Simulation summary

Task: estimate the r²SCAN result for NaNbN2 in R-3m (+1% biaxial strain in the (0001) plane) (remark: doubtful).
Answer: hole eff. mass (directional harmonic avg.) 0.336 m₀

Q: What does r²SCAN give for La₃Pt₂ in R3̄?
A: The ρ is 9.596 g/cm3, the average nearest-neighbor distance ⟨dNN⟩ is 3.003 Å, the lattice constant a is 9.137 Å, the length of lattice vector c is 17.38 Å and the ⟨d⟩ from the Pt site to its 9 NNs is 3.145 Å.

Q: What does DFT-LDA give for YScAl₂N₄ in Pmm2 (-3% biaxial strain in the (001) plane)?
A: The hole eff. mass (directional harmonic avg.) is 0.425 m₀.

As measured, MgS (Fm-3m) has a volume of 17.61 Å³/atom (diffraction).
Q: What does GGA-PBEsol give for MgS in P6₃mc?
A: The volume is 23 A^3/atom.

Q: What does rSCAN give for InGa7Se7S in P3m1 (remark: doubtful: it includes the strain energy of another functional's geometry)?
A: The formation energy from the elements is -0.7 eV atom⁻¹.

Q: What does SevenNet-0+D3(BJ) (machine-learned potential) give for GaAl₂As₃ in P3m1 (remark: without LO-TO splitting)?
A: The top zone-centre optical mode is 324 1/cm.

Q: What does GGA-PBEsol give for Li2TaNbO6 in C2 (-0.5% uniaxial strain along [001])?
A: The lattice constant a is 5.038 Å, the b-axis lattice constant is 9.596 Å, the length of lattice vector c is 5.019 Å, the ρ is 5.378 g/cm3, the average nearest-neighbor distance ⟨dNN⟩ is 1.979 Å and the shortest bond length from O to its first coordination sphere is 1.948 Å.

Q: What does revTPSS give for Ti₂WVSi₄ in Pmmm?
A: The formation energy from the elements is -0.4 eV atom⁻¹.

Task: estimate the GGA-PBE result for PdAu₂Ag₂Sb in P4̄m2 (+3% shear strain between [110] and [001]).
Answer: calculated bandgap energy 0.0 eV

Q: What does GGA-PBEsol give for Sn3Si5 in R3m (remark: doubtful)?
A: The mean density of states in a window of roughly ±0.2 eV centred on EF is 0.041 states/eV per atom.

Task: estimate the rVV10 result for PtGe₄STe₄ in Cm (remark: doubtful).
Answer: mean density of states in a window of roughly ±0.2 eV centred on EF 0.103 states/eV per atom

Task: estimate the r²SCAN result for CdZnTe₂ in P3m1 (+1% biaxial strain in the (0001) plane).
Answer: strain energy Es 1.437 meV per atom and average in-plane stress (tensile positive) 0.818 GPa